Calculated properties

When unstrained InP (F-43m) is measured, the volume is 25.03 Å³/atom (diffraction).
Task: estimate the PBE result for zinc-blende InP in F-43m (-2% biaxial strain in the (001) plane).
Answer: volume 26 Å³/atom

Q: What does Stillinger-Weber (force field) give for CdZnSeTe in Pmm2 (-1% biaxial strain in the (001) plane)?
A: The volume is 28 Å³/atom.

Q: What does GFN1-xTB (tight binding) give for SnBi2Te4 in #119?
A: The volume is 30 Å³/atom.

Q: What does PBE+D3(BJ) give for KAgH2O2 in Pm (remark: doubtful: it relaxed to a cell whose proportions differ from the given one's by over 8%)?
A: The volume is 14 Å³/atom.

Q: What does MACE-MPA-0 (machine-learned potential) give for Pb2RuNbO6 in #127?
A: The volume is 14 Å³/atom.

Task: estimate the LDA result for Ni2GaAl in #123 (+1% (110) biaxial strain).
Answer: volume 11 Å³/atom

Task: estimate the r2SCAN+rVV10 result for Ca2BiTaO6 in P4/mmm.
Answer: volume 15 Å³/atom

Q: What does PET-OMat-S (machine-learned potential) give for Li6CS in #187 (+1.5% (0001) biaxial strain)?
A: The volume is 13 Å³/atom.

Q: What does r2SCAN+rVV10 give for CrReS6 in #83?
A: The volume is 19 Å³/atom.

Task: estimate the PBEsol result for Pb4C3Ge in #38 (-3% (010) biaxial strain).
Answer: volume 21 Å³/atom

As measured, Ta2O5 (Pmmm) has a volume of 12.73 Å³/atom (diffraction).
Q: What does PBE give for Ta2O5 in Cmmm?
A: The volume is 14 Å³/atom.

Q: What does CHGNet 0.3.0 (machine-learned potential) give for HfWO5 in #107?
A: The volume is 20 Å³/atom.